Simulation summary

* cubic lead(II) titanate (Pm-3m), started as Pm-3m: hybrid DFT (HSE06) theoretical band gap 2.69 eV
* BrCl3Cs4 (Pmmm): MACE-MPA-0 (machine-learned potential) cell volume per atom 38.3 Å³ per atom
* alpha-elemental tin: DFT (PBE) cell volume per atom 36.8 Å³ per atom [expt.: volume = 34.19 Å³/atom (diffraction)]
* CSiZr2 (Pmc21): DFT (r2SCAN) theoretical band gap 0.00 eV
* AgAlSSe (R3m), -1.5% biaxial strain in the (0001) plane: DFT (PBE) (remark: without LO-TO splitting) highest optical phonon frequency at Γ 517 cm-1
* ScLuBiAlO6 (R3), on the lattice of ScGaBiAlO6: SevenNet-l3i5 (machine-learned potential) lowest q = 0 optical phonon frequency ν_opt (minus sign if imaginary) 102.4 cm-1
* InAuO (Cmme), -2% biaxial strain in the (100) plane: DFT (PBE) theoretical band gap 0.00 eV
* zinc-blende copper monochloride, -2% uniaxial strain along [001]: PBE+D4 (remark: without LO-TO splitting) highest optical phonon frequency at Γ 146 cm-1 [expt.: unstrained CuCl (F-43m): highest zone-centre phonon = 166 cm⁻¹ (4.2 K, inelastic neutron scattering)]
* Cu2ZnSiSe4 (I-42m): PBEsol+U theoretical band gap 0.81 eV [expt.: Cu2ZnSiSe4 (orthorhombic, wurtzite-derived, Pmn21): band gap = 2.2 eV]
* ScGa2Al3N6 (Cm): DFT (PBEsol) enthalpy of formation -1.24 eV/atom
* ClSbSe2Sr, freestanding sheet: DFT (PBEsol) IP 5.39 eV
* Ca2HfO6Zr (I4/m): DFT (PBE) enthalpy of formation -3.25 eV/atom
* IrO2 (P42/mnm), -0.75% biaxial strain in the (001) plane: DFT-LDA cell volume per atom 10.1 Å³ per atom [expt.: unstrained IrO2 (P42/mnm): volume = 10.68 Å³/atom (diffraction)]
* SnSi11 (C222), at 6 GPa: GFN1-xTB (tight binding) density of states within about 0.4 eV of the Fermi energy 0.492 states/eV per atom
* MoSiC2 (P3m1): DFT (PBEsol) density of states within about 0.2 eV of the Fermi energy 0.435 states/eV per atom
* C5GeSi4 (R3m): DFT-LDA (remark: doubtful: it includes the strain energy of another functional's geometry) enthalpy of formation 0.53 eV/atom
* Cs2MnSe2 (Ibam): r2SCANh largest single-site spin moment (m_max) 4.450 μ_B
* fcc cobalt metal: DFT (PBEsol) Debye temperature from elastic constants 544.3 K [expt.: Debye temperature = 410 K (cubic)]
* 4H-Ge (P63/mmc), +0.75% biaxial strain in the (10-10) plane: GFN1-xTB (tight binding) lowest q = 0 optical phonon frequency ν_opt (minus sign if imaginary) 41.76 cm-1
* CoMnNiPt (Imma), -3% biaxial strain in the (001) plane: DFT (PBEsol) (remark: doubtful) ⟨dNN⟩ 2.530 Å, min. Pt–1NN distance 2.530 Å
* GaN2Sc (P-4m2): PBE+D3(BJ) enthalpy of formation -1.03 eV/atom
* nickel monoselenide (NiSe) (P4/nmm): DFT-LDA (remark: doubtful: it includes the strain energy of another functional's geometry) enthalpy of formation -0.23 eV/atom [expt.: NiSe (phase not stated): formation enthalpy = -74.9 kJ/mol (298 K)]
* O8ScTa2Y (P2), +0.5% biaxial strain in the (001) plane: DFT (PBEsol) (remark: doubtful) directional harmonic mean hole mass ⟨1/mh*⟩⁻¹ 2.815 m_e
* NbO6Sr2Ti (P4/mmm): MACE-MPA-0 (machine-learned potential) Voigt–Reuss–Hill shear modulus 90.19 GPa, Hill-averaged Young's modulus 230.5 GPa, Poisson's ratio (Hill) 0.278, polycrystalline longitudinal sound velocity 7.461 km s⁻¹, transverse sound velocity vt of the polycrystalline aggregate 4.138 km s⁻¹, Debye temperature from elastic constants 583.8 K
* FeGeH2 (Cmmm): DFT (PBE) density of states within about 0.4 eV of the Fermi energy 0.539 states/eV per atom, largest single-site spin moment (m_max) 1.882 μ_B
* titanium trialuminide (TiAl3) (Pmm2): DFT (PBE) enthalpy of formation -0.25 eV/atom [expt.: TiAl3 (γ, I4/mmm): formation enthalpy = -142.3 kJ/mol]
* Rb2MnF6 (Fm-3m), +1.6% biaxial strain in the (111) plane: PET-OMat-S+D3(BJ) (machine-learned potential) strain energy per atom 0.766 meV atom⁻¹, average in-plane stress (σxx + σyy)/2 (tensile > 0) 0.431 GPa
* Cr2Ni9Ti7 (P-3): DFT (PBE) enthalpy of formation -0.28 eV/atom
* Hf4S5SeTe2 (P3m1), on the lattice of Mo4S5SeTe2: rev-vdW-DF2 ⟨dNN⟩ 2.564 Å, ⟨dNN⟩ (Hf site, 6-fold coordination) 2.612 Å
* Al2NP (R3m), -3% uniaxial strain along [1-100]: MACE-MPA-0 (machine-learned potential) strain energy per atom 5.067 meV atom⁻¹, uniaxial stress (+ tensile, − compressive) -3.513 GPa
* WMoSe2Te2 (P3m1), +1.5% biaxial strain in the (0001) plane: PBE+D3(BJ) electron effective mass m* 0.51 m_e
* ZnSn5O6 (P4mm): r2SCAN+D3(BJ) electron effective mass m* 0.38 m_e